DFT results

- Hg3Te2I2 (space group I213): DD-RSH-CAM with spin-orbit coupling calculated band-gap energy 2.6 eV; vs expt.: Hg3Te2I2 (C2/c): band gap 1.93 eV
- Cs<sub>2</sub>SiBr<sub>6</sub> (space group Fm-3m): r2SCAN+rVV10 crystal density 4.36 g cm⁻³, energy above the convex hull of competing phases 14 meV per atom, cohesive energy 3.09 eV atom⁻¹
- KSnN (space group P6<sub>3</sub>mc): r2SCANh magnetic moment per atom 0.0 μ_B/atom
- Fe<sub>3</sub>B<sub>2</sub> (space group P4/mbm): r2SCAN meta-GGA ΔE<sub>f</sub> -0.3 eV atom⁻¹
- HfOSe (space group P2<sub>1</sub>3): HSE06 hybrid DFT calculated min. direct gap 4.18 eV
- CsNb3S6 (space group P-62m): r2SCAN+rVV10 average volume per atom 26 Å³ per atom
- TlSnAs<sub>2</sub> (space group P3m1): r2SCAN meta-GGA bulk modulus 37 GPa
- LiTlGeCl<sub>4</sub> (space group Cc): r2SCAN meta-GGA average volume per atom 27 Å³ per atom
- Cu<sub>5</sub>Fe<sub>2</sub>Cr<sub>3</sub>O<sub>10</sub> (space group C2/m): r2SCAN+U highest magnetic moment on any atom 3.98 Bohr magnetons, magnetization 0.00 T, energy of the lowest non-ferromagnetic order relative to the ferromagnetic state -17 meV per magnetic atom
- beryllium polyphosphate (BeP<sub>2</sub>O<sub>6</sub>) (space group C2): r2SCAN meta-GGA magnetic moment per atom 0.0 μ_B/atom
- TaI4 (space group Cmc21): r2SCAN+rVV10 ΔE<sub>f</sub> -0.5 eV atom⁻¹
- strontium carbodiimide (SrCN<sub>2</sub>) (space group I4/mcm): r2SCAN meta-GGA crystal density 3.80 g cm⁻³, energy above the convex hull of competing phases 30 meV per atom, cohesive energy 5.70 eV atom⁻¹
- N2S3O2 (space group C2/c): HSE06 hybrid DFT calculated min. direct gap 2.38 eV
- LiV2S4 (space group C2/m): r2SCAN meta-GGA ΔE<sub>f</sub> -1.2 eV atom⁻¹
- PbReO<sub>4</sub>Cl (space group Pmn2<sub>1</sub>): GGA-PBE crystal density 5.88 g cm⁻³, energy above the convex hull of competing phases 9 meV per atom, cohesive energy 5.09 eV atom⁻¹
- WReOs<sub>2</sub>B<sub>2</sub> (space group P3m1): r2SCAN meta-GGA elastic shear modulus 199 GPa, Young's modulus E 505 GPa
- Cs3CuAg2P2 (space group C2/m): HSE06 hybrid DFT calculated band-gap energy 2.0 eV
- KGd<sub>4</sub>N<sub>4</sub>F (space group I4/m): r2SCAN meta-GGA magnetic moment per atom 2.8 μ_B/atom
- RbTlO (space group C2/m): HSE06 hybrid DFT magnetic moment per atom 0.0 μ_B/atom
- Y<sub>4</sub>Sc<sub>3</sub>As<sub>3</sub> (space group P6<sub>3</sub>mc): GGA-PBE magnetic moment per atom 0.1 μ_B/atom
- NaReO4 (space group I41/a): r2SCAN meta-GGA bulk modulus 33 GPa
- U2WC3 (space group R-3m): r2SCAN meta-GGA magnetic moment per atom 0.0 μ_B/atom
- indium monochloride (InCl) (space group P4/nmm): r2SCAN meta-GGA crystal density 4.13 g cm⁻³, energy above the convex hull of competing phases 29 meV per atom, cohesive energy 2.80 eV atom⁻¹; vs expt.: InCl (P213): cohesive energy 2.95 eV per atom; InCl (cubic, P213): density 4.19 g/cm³ (298 K)
- scheelite-type gadolinium chromate(V): r2SCAN+U (remark: the magnetic order is undecided) highest magnetic moment on any atom 6.90 Bohr magnetons, magnetization 1.28 T, energy of the lowest non-ferromagnetic order relative to the ferromagnetic state 0.0 meV per magnetic atom; vs expt.: GdCrO4 (I41/amd): ordered moment 6.8 μB (for Gd, 2 K, neutron powder diffraction), saturation moment per atom 1.312 μB (powder, 4 K, SQUID magnetometry at 9 T)